Calculated properties

HSE06 hybrid DFT gives SiC [P3m1] (+2% uniaxial strain along [1-100]) a calculated energy band gap of 1.5 eV. Experimentally, unstrained SiC (4H, P63mc) has a band gap of 3.3 eV (indirect).
vdW-DF2 predicts that TiSb2 [I4/mcm] (+1.5% biaxial strain in the (001) plane) has a calculated energy band gap of 0.0 eV.
r2SCAN meta-GGA predicts that YOs2Si2 [I4/mmm] has a calculated energy band gap of 0.0 eV.
AM05 gives CsCl-type TiOs a calculated energy band gap of 0.0 eV. Experimentally, TiOs (Pm-3m) has a band gap of 0 eV (B2, a metal, no gap).
PBE0@PBE predicts that Rb2PdC2 [P-3m1] has a calculated energy band gap of 3.2 eV. Experiment gives it an optical gap of 2.77 eV (at the absorption edge's inflection point, at an unstated temperature, by diffuse reflectance, on a powder).
HSE06 hybrid DFT gives hexagonal diamond Si [P63/mmc] (+1.5% strain along the [11-20] axis, no transverse cell relaxation) a calculated energy band gap of 0.8 eV. As measured, unstrained Si (4-layer polytype, P63/mmc) has a band gap of 1.2 eV (optical transmission).
r2SCAN meta-GGA predicts that SnSi5 [I-4m2] ((001) plane strained biaxially by +3%, remaining dimensions unchanged) has a calculated energy band gap of 0.5 eV.
GW (G0W0 from PBE) gives half-Heusler TiCoSb a calculated energy band gap of 1.4 eV.
rSCAN gives LiGa3 [Pm-3m] (on the lattice of ScGa3) a calculated energy band gap of 0.0 eV.
GW (G0W0 from PBEsol) gives antifluorite Na2S [Fm-3m] ((001) plane strained biaxially by +2%) a calculated energy band gap of 4.1 eV.
DFT (PBEsol) gives hcp Sc [P63/mmc] (at p = 2 GPa) a calculated energy band gap of 0.0 eV. In experiments on Sc (P63/mmc) at ambient pressure, the band gap is 0 eV (a metal, no gap).
GW (G0W0 from PBE) predicts that AlAs (-1% strain applied along the [111] axis) has a calculated energy band gap of 1.9 eV. When unstrained AlAs (F-43m) is measured, the band gap is 2.16 eV (298 K).